First-principles data

In experiments on bulk Ba3SiO (orthorhombic inverse perovskite, Pnma), the band gap is 0.62 eV (ceramic, 300 K, diffuse reflectance). Calculations on the (001) surface of Ba3SiO [Pnma] (11.1 Å film) with hybrid DFT (HSE06) yield a theoretical band gap of 0.37 eV. With hybrid DFT (HSE06), we obtain for Hg4PoTe3 [Pm-3m, cubic] a theoretical band gap of 0.00 eV. With GAM, we obtain for Rb2TiF5 [Immm, orthorhombic] a theoretical band gap of 0.00 eV. With hybrid DFT (HSE06), we obtain for K2TlBr3 [Immm, orthorhombic] a theoretical band gap of 4.55 eV. As measured, Cu2GeS3 (Cc) has a band gap of 1.59 eV (exciton photoluminescence). Calculations on Cu2GeS3 [Fdd2] with DFT (PBEsol) (remark: doubtful: the gap is so narrow that the bands may be crossed or inverted) yield a theoretical band gap of 0.14 eV. Calculations on Au4In2Sb [R-3m, rhombohedral] with WC yield a theoretical band gap of 0.00 eV. Calculations on the (100) VO surface [P4/nmm, tetragonal] (film 7.0 angstroms in thickness) with hybrid DFT (HSE06) yield a theoretical band gap of 0.00 eV. Calculations on the (100) surface of Pt4Ni3Sn [I4/mmm] (5.8 Å film) with PBEsol+DMFT yield a theoretical band gap of 0.00 eV. With hybrid DFT (HSE06), we obtain for ordered HfTe1.5Se2.5 [Pm, monoclinic] a theoretical band gap of 0.00 eV. With hybrid DFT (HSE06), we obtain for a (001)-oriented slab of ZrPdIn2 (≈10-Å-thick layer with the outermost In substituted by Al, indices in the ordered crystal's lattice basis) a theoretical band gap of 0.00 eV. With HSEsol, we obtain for the (11-20) Ti3AgTe6 surface [R-3, rhombohedral] (film 6.6 angstroms in thickness) a theoretical band gap of 0.00 eV. Calculations on a (001)-oriented slab of Co2Ag2Cu (with a thickness of about 11 Å, orientation given in the ordered crystal's own axes) with TM yield a theoretical band gap of 0.00 eV. Calculations on ScSb3Se4S2 [Pm, monoclinic] with HSE06+D3 yield a theoretical band gap of 1.07 eV. Calculations on the (100) Zr6PdIn surface [I4/mmm, tetragonal] (film 4.4 angstroms in thickness) with HSE12s yield a theoretical band gap of 0.00 eV. With hybrid DFT (HSE06), we obtain for Zr3AuN [Pm-3m, cubic] a theoretical band gap of 0.00 eV. Calculations on the (110) Sr2PtH6 surface [Cmce, orthorhombic] (film 10.3 angstroms in thickness) with hybrid DFT (HSE06) yield a theoretical band gap of 2.85 eV. Calculations on the (010) Sc7Co2S2 surface [Imm2, orthorhombic] (film 20.3 angstroms in thickness) with r²SCAN+rVV10 yield a theoretical band gap of 0.00 eV. With hybrid DFT (HSE06), we obtain for MgLuNO [P4/mmm, tetragonal] a theoretical band gap of 2.11 eV. With DFT (r2SCAN), we obtain for ordered Li2BaAs0.5P1.5 [Amm2, orthorhombic] a theoretical band gap of 0.57 eV. Calculations on MgZnSSe [Pm] with GW (G0W0 from r²SCAN) yield a theoretical band gap of 3.63 eV. Calculations on the (100) SrZnOTe surface [Cmc21, orthorhombic] (film 4.2 angstroms in thickness) with hybrid DFT (HSE06) yield a theoretical band gap of 3.14 eV. With DFT (r2SCAN), we obtain for the (110) Pb3Sn2S3Se2 surface [I4mm, tetragonal] (film 11.8 angstroms in thickness) a theoretical band gap of 1.49 eV. Calculations on the (100) TaNbWSi6 surface [Fmm2, orthorhombic] (film 6.9 angstroms in thickness) with DFT (PBEsol) yield a theoretical band gap of 0.00 eV. Calculations on Co4Ni3Pt3 [Cmmm, orthorhombic] with DFT (PBEsol) (remark: doubtful: it relaxed to a cell whose proportions differ from the given one's by over 8%) yield a theoretical band gap of 0.00 eV.